First-principles data

compound & symmetry & case & functional & remark & result & measured \\
\hline
YAgO2 & P-6m2 & started as P-6m2 & MACE-MPA-0 (machine-learned potential) & without LO-TO splitting & ω$_{max}$(Γ) 396 cm^-1 & - \\
ordered AlSe$_{0.75}$S$_{0.25}$ & P3m1 & uniaxial [11$\bar{2}$0] strain of +1% & PBE+D3(BJ) & - & calculated direct band gap 2.141 eV & - \\
magnesium titanate & C2/m & (001) biaxial strain, ε = +3% & GGA-PBEsol & - & average volume per atom 10.8 Å^3/atom & unstrained MgTiO3 (R-3): volume 10.26 Å³/atom (diffraction) \\
Na$_{2}$TaNbO$_{6}$ & C2/c & - & MACE-MPA-0 (machine-learned potential) & - & ΔE$_{f}$ -2.65 eV/atom & - \\
NiCdGa4Bi4 & C222 & - & GGA-PBEsol & - & calculated bandgap energy 0.00 eV & - \\
ScPb2TaO6 & Pmm2 & +1% biaxial strain in the (001) plane & GGA-PBEsol & without LO-TO splitting & ω$_{max}$(Γ) 724 cm^-1 & unstrained ScPb2TaO6 (Fm-3m): highest zone-centre phonon 823 cm⁻¹ (single crystal, Raman scattering) \\
ordered Nb$_{0.25}$Ta$_{0.75}$Ge & Pmmm & at the lattice parameters of NbTa$_{3}$Si$_{4}$ & GGA-PBE & - & near-Fermi-level density of states (DOS, window half-width ≈ 0.2 eV) 0.421 states/eV per atom & - \\
MgAl$_{2}$ & Fmmm & - & r²SCAN & - & average volume per atom 17.8 Å^3/atom & - \\
ReNbMo2S8 & P-6m2 & - & PBE+D3(BJ) & - & average volume per atom 17.5 Å^3/atom & - \\
zirconia & P4$_{2}$/nmc & (001) biaxial strain, ε = +1.2% & rigid-ion Morse (force field) & doubtful & average volume per atom 11.2 Å^3/atom & unstrained ZrO2 (P42/nmc): volume 11.13 Å³/atom (diffraction) \\
KSbO3 & R-3 & - & GGA-PBE & - & density ρ 4.307 g/cm3; average nearest-neighbor distance ⟨d$_{NN}$⟩ 2.146 Å; cell length a 5.476 Å; length of lattice vector c 18.60 Å; average distance from the K site to its 3 nearest neighbors 2.616 Å & a = 5.361, c = 18.211 Å (diffraction) \\
ZrMoN2 & P-6m2 & - & GGA-PBEsol & - & cell length a 2.979 Å; length of lattice vector c 5.579 Å; density ρ 8.336 g/cm3; average nearest-neighbor distance ⟨d$_{NN}$⟩ 2.178 Å; shortest Zr–neighbor distance in the first coordination shell 2.292 Å; maximum first-shell bond length around zirconium 2.292 Å & - \\
Zr$_{2}$GeSiO$_{8}$ & P$\bar{4}$m2 & - & PET-OMat-S (machine-learned potential) & - & average volume per atom 24.9 Å^3/atom & - \\
CoIrGeSi & Pmn2$_{1}$ & - & MACE-MPA-0 (machine-learned potential) & doubtful: it relaxed to a cell whose proportions differ from the given one's by over 8% & average volume per atom 14.0 Å^3/atom & - \\
hcp scandium & - & (10$\bar{1}$0) biaxial strain, ε = +1.5% & MACE-MPA-0 (machine-learned potential) & - & frequency of the lowest Γ-point optical mode (negative values denote imaginary frequencies) 131.8 cm^-1 & - \\
NbCo$_{2}$ & P6$_{4}$22 & at 4.5 GPa & MACE-MPA-0 (machine-learned potential) & - & average volume per atom 12.9 Å^3/atom & NbCo2 (Fd-3m) at ambient pressure: volume 12.95 Å³/atom (diffraction) \\
Mg$_{2}$GeSiN$_{4}$ & Pc & uniaxial [100] strain of +1.5% & PBE0 & - & calculated bandgap energy 5.77 eV & - \\
B2 MgAg & Pm$\bar{3}$m & uniaxial [110] strain of +3% & GGA-PBE & - & density ρ 5.845 g/cm3; average nearest-neighbor distance ⟨d$_{NN}$⟩ 2.878 Å; shortest Mg–neighbor distance in the first coordination shell 2.878 Å; maximum first-shell bond length around magnesium 2.925 Å; ⟨ε$_{⊥}$⟩ -0.795 % & unstrained MgAg (beta', Pm-3m): density 6.089 g/cm³ (single crystal, 150 K) \\
ordered In$_{0.2}$Ga$_{0.8}$P & Imm2 & uniaxial [100] strain of +4.5%, laterally clamped & WC & - & hole effective mass (harmonic mean over directions) 0.164 m_0 & - \\
In4As3P & P-43m & - & DFT-LDA & - & Vickers hardness predicted by an empirical model 4.283 GPa; polycrystalline P-wave velocity 4.244 km/s; S-wave velocity of the polycrystalline material 2.259 km/s; Debye temperature derived from elastic moduli 251.4 K & - \\
LuCo$_{4}$P$_{2}$ & P4$_{2}$/mnm & - & SevenNet-l3i5 (machine-learned potential) & - & C44 88.39 GPa; isotropic Poisson ratio (VRH) 0.338; polycrystalline P-wave velocity 5.620 km/s; S-wave velocity of the polycrystalline material 2.779 km/s; Debye temperature derived from elastic moduli 401.5 K & - \\
RuWO5 & P4/nmm & - & GGA-PBEsol & - & average volume per atom 20.7 Å^3/atom & - \\
TiGeSi4N8 & I-4 & - & GFN1-xTB (tight binding) & without LO-TO splitting & ω$_{max}$(Γ) 799 cm^-1 & - \\
NbWMo2S8 & Pmm2 & - & GFN1-xTB (tight binding) & - & average volume per atom 17.2 Å^3/atom & - \\
vanadium ditelluride & - & nanosheet, in-plane uniaxial ε = +1.5%, ⊥ shortest lattice translation & GGA-PBE & - & magnetization M 0.32 μ_B/atom & - \\
L12 Mg$_{3}$In & Pm$\bar{3}$m & - & revPBE & - & near-Fermi-level density of states (DOS, window half-width ≈ 0.2 eV) 0.415 states/eV per atom; mean carrier speed at the Fermi energy 10.41 10⁵ m/s & - \\
ZrTiO4 & Cmmm & -1.6% biaxial strain in the (100) plane & SevenNet-0+D3(BJ) (machine-learned potential) & - & strain energy per atom 9.103 meV/atom; average in-plane stress (σ$_{xx}$ + σ$_{yy}$)/2 (tensile > 0) -7.952 GPa & - \\
anti-ThCr2Si2-type Er$_{2}$BiO$_{2}$ & - & at 4 GPa & MACE-MPA-0 (machine-learned potential) & - & average volume per atom 19.5 Å^3/atom & - \\
LaYGa2O6 & I-42m & - & GGA-PBE & - & average volume per atom 11.8 Å^3/atom & - \\
W$_{4}$Ni$_{3}$ & Fmm2 & - & GGA-PBE & - & average volume per atom 14.0 Å^3/atom & - \\
PdNi3Ge2Si2 & Pm & +1.5% biaxial strain in the (010) plane & GGA-PBE & - & calculated bandgap energy 0.00 eV & - \\
half-Heusler ScNiBi & - & - & r²SCAN & - & calculated bandgap energy 0.24 eV & - \\